DFT results

Calculations on AgCuPdSn in #31 with DFT-PBE yield a density of states within about 0.2 eV of the Fermi energy of 0.362 states/eV per atom. With DFT-PBE, we obtain for a substitutional Zr impurity at the Hf site (Zr(Hf)) in CHfNTi in #123 (doped with 12.5% zirconium, biaxially strained by +0.5% in the ordered crystal's own (001) plane) a density of states within about 0.4 eV of the Fermi energy of 0.287 states/eV per atom. Calculations on CsF4H2K in #97 (+1.6% biaxial strain in the (001) plane) with HSE06@PBE yield a calculated width of the largest electronic gap close to E_F of 8.650 eV and a calculated HOMO-LUMO energy gap ΔE_HL of 8.650 eV. Calculations on Be2CdTe6Zn3 in #1 with DFT-PBEsol yield a density of 5.659 g/cm³, a mean nearest-neighbour distance of 2.510 Å, a unit-cell parameter a of 7.317 Å, a b-axis lattice constant of 7.317 Å, a c-axis lattice parameter of 7.336 Å and a mean Zn–neighbor distance (4 nearest neighbors) of 2.627 Å. Calculations on the (10-10) surface of CdS in P63/mmc (9.9 Å film) with DFT-PBE yield an electron affinity (EA) of 4.94 eV. As measured, CdS (P63mc) has an electron affinity of 4.8 eV (single crystal, photoemission). Calculations on the (001) surface of NiPdSi2 in #11 (d_slab = 5.8 Å) with DFT-PBEsol yield a mean nearest-neighbour distance of 2.303 Å, a slab thickness d between the centres of the outermost atoms of 4.660 Å and a shortest interatomic distance of 2.262 Å. Calculations on a 2D sheet of MoSeTe with DFT (LDA) (remark: doubtful) yield an ionization energy of 5.19 eV. Calculations on a neutral Hf-on-Ge antisite defect (Hf(Ge)) (site 1 of 2) in Ge2HfO8Zr in #82 (24-atom cell, chemical potentials of the pure elements) with DFT-PBE (remark: doubtful) yield a formation enthalpy of -5.10 eV. With DFT-PBEsol, we obtain for a neutral In-site vacancy (V(In)) (site 1 of 3) in GaIn3Sb4 in #160 (32-atom host supercell) a density of states within about 0.4 eV of the Fermi energy of 0.324 states/eV per atom. With DFT (LDA), we obtain for the (111) surface of cuprite (cuprous oxide) (d_slab = 4.9 Å) (remark: doubtful: it includes the strain energy of another functional's geometry) a surface energy σ of 1.11 J m-2. Calculations on the (0001) surface of Ga3Ni2 in #164 (d_slab = 9.9 Å) with DFT-PBE yield a mean nearest-neighbour distance of 2.448 Å, a slab thickness d between the centres of the outermost atoms of 8.335 Å and a shortest interatomic distance of 2.430 Å. With DFT-PBE, we obtain for Al4Ti in #71 a density of states within about 0.2 eV of the Fermi energy of 0.679 states/eV per atom. Calculations on Al2As3Ga in #44 with DFT (r2SCAN) yield a calculated bandgap of 1.79 eV. Calculations on delta′-niobium nitride with DFT-PBE yield a volume of 10.7 Å3/atom. In the lab, it shows a volume of 10.55 Å³/atom (diffraction). Calculations on the (110) surface of Al3In in #47 (d_slab = 9.6 Å) with PET-OMat-S (machine-learned potential) yield a surface energy σ of 0.50 J m-2. With DFT (r2SCAN), we obtain for the (10-10) surface of zinc oxide (d_slab = 5.6 Å) a calculated bandgap of 1.66 eV. Experimentally, bulk ZnO (P63mc) has a band gap of 3.2 eV (300 K). With DFT-PBE, we obtain for PRu2Sb in #31 a unit-cell parameter a of 3.141 Å, a b-axis lattice constant of 6.467 Å, a c-axis lattice parameter of 6.268 Å, a density of 9.257 g/cm³, a mean nearest-neighbour distance of 2.489 Å and a shortest interatomic distance of 2.399 Å. Calculations on Bi4Te3Se3 in R-3m with GFN1-xTB (tight binding) yield a B_0 of 41 GPa. Calculations on a neutral Si-site vacancy (V(Si)) (site 2 of 2) in Ge3Si2Sn in #156 (24-atom host supercell) with DFT-PBE yield a density of states within about 0.4 eV of the Fermi energy of 0.234 states/eV per atom. Calculations on the (001) surface of GeNiRuSi in #11 (d_slab = 6.5 Å) with DFT-PBE yield a surface energy σ of 1.49 J m-2. Calculations on the (010) surface of HfN5Zr4 in #71 (d_slab = 9.1 Å) with DFT-PBEsol yield a vacuum work function of 2.19 eV. Calculations on gold in #229 with r2SCAN+D4 yield a density of states within about 0.4 eV of the Fermi energy of 0.270 states/eV per atom. Calculations on the (10-10) surface of Ni2Pd in #164 (d_slab = 9.1 Å) with DFT (r2SCAN) yield a vacuum work function of 4.70 eV. Calculations on the (11-20) surface of AlGaSb2 in #160 (d_slab = 4.4 Å) with HSE06@PBE yield an electron affinity (EA) of 3.57 eV.